| formula | space group | case | lab value | functional | result |
|---|---|---|---|---|---|
| WZ GaAs | - | temperature: 300, bands: hse06, carriers: electrons, doping: 18 | GaAs (ZnS type, F-43m): electron mobility = 8500 cm²/(V s) | AMSET (r2SCAN's bands fitted to HSE06's, without spin-orbit coupling) | electron mobility at room temperature (AMSET) 5017 cm²/Vs; AMSET-calculated n-type mobility at room temperature along the axis with the second-highest mobility 4557 cm²/Vs; polar optical phonon (POP) fraction of intrinsic electron scattering at room temperature 91 %; 1/τ<sub>POP</sub> (electrons, pure crystal, 300 K) 3.8 per ps; μ<sub>e</sub> (AMSET, n = 10¹⁸ cm⁻³, T = 300 K) 1982 cm²/Vs; electronic conductivity at room temperature for an n-type carrier density of 10¹⁸/cm³ (AMSET) 318 S/cm |
| LaIr<sub>4</sub>Sn<sub>3</sub>Sb<sub>9</sub> | R3 | temperature: 300, bands: hse06, carriers: electrons, doping: 19 | - | AMSET without the carriers' screening of phonons (r2SCAN's bands fitted to HSE06's, with spin-orbit coupling) | electron mobility at room temperature (AMSET) 35 cm²/Vs; AMSET-calculated n-type mobility at room temperature along the axis with the second-highest mobility 35 cm²/Vs; polar optical phonon (POP) fraction of intrinsic electron scattering at room temperature 93 %; 1/τ<sub>POP</sub> (electrons, pure crystal, 300 K) 69.2 per ps; AMSET carrier mobility at an n-type doping level of 10¹⁹ cm⁻³ and T = 300 K 33 cm²/Vs; electrical conductivity σ calculated with AMSET for 10¹⁹ cm⁻³ electron doping at room temperature 53 S/cm |
| CsSbTeO<sub>6</sub> | Imma | temperature: 300, bands: hse06, carriers: electrons, doping: 19 | - | AMSET (r2SCAN's bands fitted to HSE06's, with spin-orbit coupling) | electron mobility at room temperature (AMSET) 77 cm²/Vs; AMSET-calculated n-type mobility at room temperature along the axis with the second-highest mobility 78 cm²/Vs; polar optical phonon (POP) fraction of intrinsic electron scattering at room temperature 97 %; 1/τ<sub>POP</sub> (electrons, pure crystal, 300 K) 76.4 per ps; AMSET carrier mobility at an n-type doping level of 10¹⁹ cm⁻³ and T = 300 K 100 cm²/Vs; electrical conductivity σ calculated with AMSET for 10¹⁹ cm⁻³ electron doping at room temperature 161 S/cm |
| CuHg<sub>2</sub>AlTe<sub>4</sub> | Pmn2<sub>1</sub> | temperature: 300, bands: hse06, carriers: electrons, doping: 19 | - | AMSET without the carriers' screening of phonons (r2SCAN's bands fitted to HSE06's, with spin-orbit coupling) | electron mobility at room temperature (AMSET) 793 cm²/Vs; AMSET-calculated n-type mobility at room temperature along the axis with the second-highest mobility 738 cm²/Vs; polar optical phonon (POP) fraction of intrinsic electron scattering at room temperature 98 %; 1/τ<sub>POP</sub> (electrons, pure crystal, 300 K) 26.1 per ps; AMSET carrier mobility at an n-type doping level of 10¹⁹ cm⁻³ and T = 300 K 457 cm²/Vs; electrical conductivity σ calculated with AMSET for 10¹⁹ cm⁻³ electron doping at room temperature 732 S/cm |
| In<sub>4</sub>Te<sub>2</sub>S | Pnnm | temperature: 300, bands: hse06, carriers: electrons, doping: 19 | - | AMSET without the carriers' screening of phonons (r2SCAN's bands fitted to HSE06's, with spin-orbit coupling) | electron mobility at room temperature (AMSET) 123 cm²/Vs; AMSET-calculated n-type mobility at room temperature along the axis with the second-highest mobility 93 cm²/Vs; polar optical phonon (POP) fraction of intrinsic electron scattering at room temperature 98 %; 1/τ<sub>POP</sub> (electrons, pure crystal, 300 K) 58.7 per ps; AMSET carrier mobility at an n-type doping level of 10¹⁹ cm⁻³ and T = 300 K 102 cm²/Vs; electrical conductivity σ calculated with AMSET for 10¹⁹ cm⁻³ electron doping at room temperature 164 S/cm |
| BaSnGeAs<sub>2</sub> | P4<sub>2</sub>mc | temperature: 300, bands: hse06, carriers: electrons, doping: 19 | - | AMSET without the carriers' screening of phonons (r2SCAN's bands fitted to HSE06's, with spin-orbit coupling) | electron mobility at room temperature (AMSET) 94 cm²/Vs; AMSET-calculated n-type mobility at room temperature along the axis with the second-highest mobility 120 cm²/Vs; polar optical phonon (POP) fraction of intrinsic electron scattering at room temperature 99 %; 1/τ<sub>POP</sub> (electrons, pure crystal, 300 K) 59.2 per ps; AMSET carrier mobility at an n-type doping level of 10¹⁹ cm⁻³ and T = 300 K 79 cm²/Vs; electrical conductivity σ calculated with AMSET for 10¹⁹ cm⁻³ electron doping at room temperature 127 S/cm |
| Te<sub>5</sub>S | C2 | temperature: 300, bands: hse06, carriers: electrons, doping: 19 | - | AMSET without the carriers' screening of phonons (r2SCAN's bands fitted to HSE06's, with spin-orbit coupling) | electron mobility at room temperature (AMSET) 446 cm²/Vs; AMSET-calculated n-type mobility at room temperature along the axis with the second-highest mobility 445 cm²/Vs; polar optical phonon (POP) fraction of intrinsic electron scattering at room temperature 75 %; 1/τ<sub>POP</sub> (electrons, pure crystal, 300 K) 14.8 per ps; AMSET carrier mobility at an n-type doping level of 10¹⁹ cm⁻³ and T = 300 K 291 cm²/Vs; electrical conductivity σ calculated with AMSET for 10¹⁹ cm⁻³ electron doping at room temperature 466 S/cm |
| delafossite AgAlO<sub>2</sub> | R-3m | temperature: 300, carriers: electrons, doping: 19 | - | AMSET in r2SCAN with spin-orbit coupling | electron mobility at room temperature (AMSET) 73 cm²/Vs; AMSET-predicted Seebeck coefficient α at room temperature for 10¹⁹ cm⁻³ electron doping -219 μV/K; maximum n-type power factor at room temperature (AMSET) 4.8 μW/(cm K²) |
| Ba<sub>2</sub>SiAs<sub>4</sub> | I-42d | temperature: 300, bands: hse06, carriers: electrons, doping: 19 | - | AMSET without the carriers' screening of phonons (r2SCAN's bands fitted to HSE06's, with spin-orbit coupling) | electron mobility at room temperature (AMSET) 22 cm²/Vs; AMSET-calculated n-type mobility at room temperature along the axis with the second-highest mobility 28 cm²/Vs; polar optical phonon (POP) fraction of intrinsic electron scattering at room temperature 98 %; 1/τ<sub>POP</sub> (electrons, pure crystal, 300 K) 111.8 per ps; AMSET carrier mobility at an n-type doping level of 10¹⁹ cm⁻³ and T = 300 K 19 cm²/Vs; electrical conductivity σ calculated with AMSET for 10¹⁹ cm⁻³ electron doping at room temperature 31 S/cm |
| CdSb-type ZnAs | - | temperature: 300, bands: hse06, carriers: electrons, doping: 19 | - | AMSET without the carriers' screening of phonons (r2SCAN's bands fitted to HSE06's, with spin-orbit coupling) | electron mobility at room temperature (AMSET) 463 cm²/Vs; AMSET-calculated n-type mobility at room temperature along the axis with the second-highest mobility 462 cm²/Vs; polar optical phonon (POP) fraction of intrinsic electron scattering at room temperature 96 %; 1/τ<sub>POP</sub> (electrons, pure crystal, 300 K) 18.1 per ps; AMSET carrier mobility at an n-type doping level of 10¹⁹ cm⁻³ and T = 300 K 329 cm²/Vs; electrical conductivity σ calculated with AMSET for 10¹⁹ cm⁻³ electron doping at room temperature 528 S/cm |
| 3C-SiC | - | temperature: 300, carriers: electrons, doping: 19 | electron mobility = 800 cm²/(V s) (295 K, Hall mobility) | AMSET in r2SCAN | electron mobility at room temperature (AMSET) 2988 cm²/Vs; AMSET-predicted Seebeck coefficient α at room temperature for 10¹⁹ cm⁻³ electron doping -249 μV/K; maximum n-type power factor at room temperature (AMSET) 32.1 μW/(cm K²) |